Task: estimate the HSE result for CaZnP [C2/m].
Answer: theoretical lowest direct band-gap energy E_dir 1.331 eV

Task: estimate the B3LYP result for HgMg3S3Se [R3m].
Answer: theoretical lowest direct band-gap energy E_dir 2.331 eV, G_Hill 20.55 GPa, Young's modulus (Voigt–Reuss–Hill average) 54.50 GPa, c11 85.24 GPa, c12 38.30 GPa and c13 32.50 GPa

Task: estimate the DFT-LDA result for Ca3PbO5 [P-43m].
Answer: theoretical lowest direct band-gap energy E_dir 0.821 eV

Task: estimate the DD-RSH-CAM result for MgCd2BeS4 [Pm].
Answer: theoretical lowest direct band-gap energy E_dir 3.636 eV

Q: What does HSE give for AlGa3P2As2 [P3m1] (at 4 GPa)?
A: The theoretical lowest direct band-gap energy E_dir is 1.782 eV.

Q: What does HSE give for Ca6S5Se [C2/m] (at 8 GPa)?
A: The theoretical lowest direct band-gap energy E_dir is 3.781 eV.

Task: estimate the r²SCAN result for C [Fd-3m] (-1.2% uniaxial strain along [111]).
Answer: theoretical lowest direct band-gap energy E_dir 5.731 eV
In experiments on unstrained C (diamond, Fd-3m), the smallest direct gap is 7.3 eV (Γ25'v to Γ15c).

Q: What does HSE give for ordered Mg0.5Zn0.5O [P-4m2] (at 5 GPa)?
A: The theoretical lowest direct band-gap energy E_dir is 3.812 eV.
In the lab, Mg0.5Zn0.5O (alloy, P63mc) shows a band gap of 4.5 eV (film).